First-principles data

hexagonal lanthanum oxysulfide [P-3m1], under 4 GPa by PET-OMat-S+D3(BJ) (machine-learned potential) => mean lattice thermal conductivity at 300 K 15.37 W/(m K), lattice thermal conductivity across the c axis at 300 K 16.69 W/(m K), lattice thermal conductivity along the c axis at 300 K 12.72 W/(m K), mean lattice thermal conductivity at 300 K with a single isotope of each element 15.39 W/(m K) [experiment: La2O2S (hexagonal, P-3m1) at ambient pressure: thermal conductivity = 0.05 W/(cm K) (single crystal)]
wurtzite CdS [P63mc] by PBEsol on HSE06 bands with spin–orbit coupling => electron mobility at 300 K (mean over directions) 385.7 cm²/(V s), electron mobility at 300 K (in the basal plane) 394.4 cm²/(V s), electron mobility at 300 K (along c) 368.1 cm²/(V s), hole mobility at 300 K (mean over directions) 25.03 cm²/(V s), hole mobility at 300 K (in the basal plane) 27.67 cm²/(V s), hole mobility at 300 K (along c) 19.75 cm²/(V s) [experiment: electron mobility = 350 cm²/(V s) (hexagonal, 300 K), electron mobility = 265 cm²/(V s) (in the basal plane, 295 K, drift mobility, time of flight), electron mobility = 300 cm²/(V s) (1.4e+17 carriers per cm³, 300 K, Hall mobility, d.c. Hall effect), hole mobility = 50 cm²/(V s) (wurtzite, 300 K), hole mobility = 15 cm²/(V s) (in the basal plane, 295 K, drift mobility, time of flight)]
AlB2-type vanadium diboride [P6/mmm], under 15 GPa by DFT (PBEsol) => density of states within about 0.2 eV of the Fermi level 0.364 states/eV per atom, mean Fermi velocity 5.331 10⁵ m/s, Drude plasma energy (mean over directions) 6.439 eV, Drude plasma energy (in the basal plane) 6.151 eV, Drude plasma energy (along c) 6.980 eV, resistivity times mean free path, ρλ (mean over directions) 6.874 10⁻¹⁶ Ω m²
3R-copper indium oxide by DFT (PBEsol) => elastic constant C44 17.54 GPa, Poisson's ratio (Hill average) 0.376, longitudinal speed of sound in a polycrystal 5.368 km/s, transverse speed of sound in a polycrystal 2.394 km/s, elastic Debye temperature 336.2 K
D022 titanium trialuminide, biaxial ε$_∥$ = -0.75%, (001) plane by DFT (PBEsol) => resistivity times mean free path, ρλ (in the basal plane) 13.97 10⁻¹⁶ Ω m², resistivity times mean free path, ρλ (along c) 15.11 10⁻¹⁶ Ω m², energy relative to the unstrained cell 1.436 meV/atom, mean in-plane stress, positive in tension -2.158 GPa
ordered Mg$_{0.75}$Zn$_{0.25}$Se [Cm] by DFT (PBEsol) => longitudinal speed of sound in a polycrystal 4.432 km/s, transverse speed of sound in a polycrystal 2.107 km/s, elastic Debye temperature 240.7 K
Ga$_3$BAs$_4$ [P-43m] by PET-OMat-S (machine-learned potential) => mean lattice thermal conductivity at 300 K 25.75 W/(m K), mean lattice thermal conductivity at 300 K with a single isotope of each element 26.37 W/(m K)
InPdAu$_2$ [P3m1] by PET-OMAD-S (machine-learned potential) => formation energy -0.11 eV/atom
diamond (carbon), biaxial ε$_∥$ = -0.8%, (001) plane by PET-OMat-S (machine-learned potential) => volume 5.6 Å³/atom [experiment: unstrained C (Fd-3m): volume = 5.67 Å³/atom (323 K, diffraction)]
cubic boron arsenide [F-43m], biaxial ε$_∥$ = -1.2%, (111) plane by GFN1-xTB (tight binding) => electron effective mass 0.35 m_e
Ti$_2$CuRu [P4/mmm] by DFT (r2SCAN) => formation energy -0.44 eV/atom
PbMgSeTe [R3m] by DFT (LDA) => calculated smallest direct gap 0.837 eV
WNbSi$_4$ [Cmmm] by DFT (PBEsol) => density of states within about 0.2 eV of the Fermi level 0.256 states/eV per atom, shear modulus (Hill average) 167.2 GPa, Young's modulus (Hill average) 395.4 GPa, Drude plasma energy (mean over directions) 4.216 eV, resistivity times mean free path, ρλ (mean over directions) 17.25 10⁻¹⁶ Ω m², Poisson's ratio (Hill average) 0.182
MoWB [P3m1] by PET-OMat-S (machine-learned potential) => lowest optical phonon at the zone centre (negative if imaginary) 156.9 cm⁻¹
D022 TaAl3 [I4/mmm] by DFT (PBEsol) => resistivity times mean free path, ρλ (in the basal plane) 56.79 10⁻¹⁶ Ω m², resistivity times mean free path, ρλ (along c) 40.62 10⁻¹⁶ Ω m²
K2NiF4-type barium orthostannate, uniaxial strain ε = +1.6% along [001] by HSE06@PBE => calculated smallest direct gap 4.653 eV